Calculated properties

| crystal | symmetry | system | method | result | experiment |
|---|---|---|---|---|---|
| Co₃Mn | R-3m, no. 166 | - | DFT (PBEsol) | mean spin polarisation of the phonon-limited current 61 %; highest spin polarisation of the phonon-limited conductivity along any direction 64 %; magnitude of the mean phonon-limited current spin polarization 61 %; minimum eigenvalue of the electron-phonon resistivity tensor ρ_e-ph at 300 K 12.37 μΩ-cm | - |
| Cd₅Pd₅Sb | I4mm, no. 107 | - | r2SCAN+rVV10 | D_calc 10.33 g cm⁻³; formation energy ΔE_cp relative to the most competing phases 50 meV per atom; cohesive energy (E_coh) 3.27 eV per atom; DOS(E_F) 0.32 per eV per atom | - |
| Hf₃Sr₂O₈ | C2/m, no. 12 | - | DD-RSH-CAM with spin-orbit coupling | calculated band-gap energy 7.64 eV | - |
| Tc₂Cr₃C₄(0001) surface | R3m, no. 160 | treated as non-magnetic | r2SCAN meta-GGA | surface formation energy 3.23 J/m² | - |
| Sn₂₁Au₂₁Pt₄Sc₂₅Sb₄ | R3m, no. 160 | - | Boltzmann equation in r2SCAN+rVV10 | ratio of κ_L in the most conductive direction to that in the least conductive at 300 K (Boltzmann transport, r²SCAN) 1.15; minimum over directions of the lattice thermal conductivity κ_l at 300 K from r2SCAN Boltzmann transport 7.69 W m⁻¹ K⁻¹; r2SCAN BTE mode-averaged phonon linewidth normalized by frequency at 300 K 0.62 %; average κ_lat (r2SCAN+vdW, 300 K) 8.1 W m⁻¹ K⁻¹ | - |
| ZnLaSbO | P4/nmm, no. 129 | temperature: 300 | HSE06 hybrid DFT | phonon thermal conductivity in the direction of highest conductivity at 300 K from HSE06 Boltzmann transport calculations 4.47 W m⁻¹ K⁻¹; orientation-averaged phonon thermal conductivity at 300 K excluding phonon-isotope scattering (BTE with the HSE06 hybrid functional) 3.60 W m⁻¹ K⁻¹; 4ph share of the total scattering rate of heat-carrying phonons at 300 K (HSE06 phonon BTE) 10.0 %; Λ at κ_cum/κ_L = 0.5 (HSE06 phonon BTE, 300 K) 13.9 nm; HSE06 lattice thermal conductivity in the a direction at 300 K from the phonon BTE 4.47 W m⁻¹ K⁻¹; κ_L along b at 300 K (BTE, HSE06) 4.47 W m⁻¹ K⁻¹ | - |
| MoAgOF₅(001) surface | P-1, no. 2 | - | r2SCAN+rVV10 | ionization potential (IP) 7.77 eV | - |
| germanium(II) selenide | Pmc2₁, no. 26 | - | optB86b-vdW | V/N 23.8 A^3/atom | GeSe (Pnma): volume 22.57 Å³/atom (diffraction) |
| VTaO₅ | Pnma, no. 62 | - | r2SCAN+U+rVV10 | magnetic moment 0.00 μB per atom | - |
| ordered Ga₀.₅Al₀.₅As | P3m1, no. 156 | - | r2SCAN+rVV10 | D_calc 4.52 g cm⁻³; formation energy ΔE_cp relative to the most competing phases 12 meV per atom; cohesive energy (E_coh) 3.74 eV per atom | - |
| germanium disulphide | P-4m2, no. 115 | temperature: 300 | Boltzmann equation in r2SCAN+rVV10 | average κ_lat (r2SCAN+vdW, 300 K) 25.5 W m⁻¹ K⁻¹; minimum over directions of the lattice thermal conductivity κ_l at 300 K from r2SCAN Boltzmann transport 1.64 W m⁻¹ K⁻¹; ratio of κ_L in the most conductive direction to that in the least conductive at 300 K (Boltzmann transport, r²SCAN) 22.77; r2SCAN BTE mode-averaged phonon linewidth normalized by frequency at 300 K 0.80 %; Wigner coherence term as a fraction of the total lattice thermal conductivity at 300 K (r2SCAN, Boltzmann transport) 1.00 % | - |
| Zn₄Sb₂Te₃(011) surface | P222₁, no. 17 | - | r2SCAN+rVV10 | surface formation energy 0.46 J/m² | - |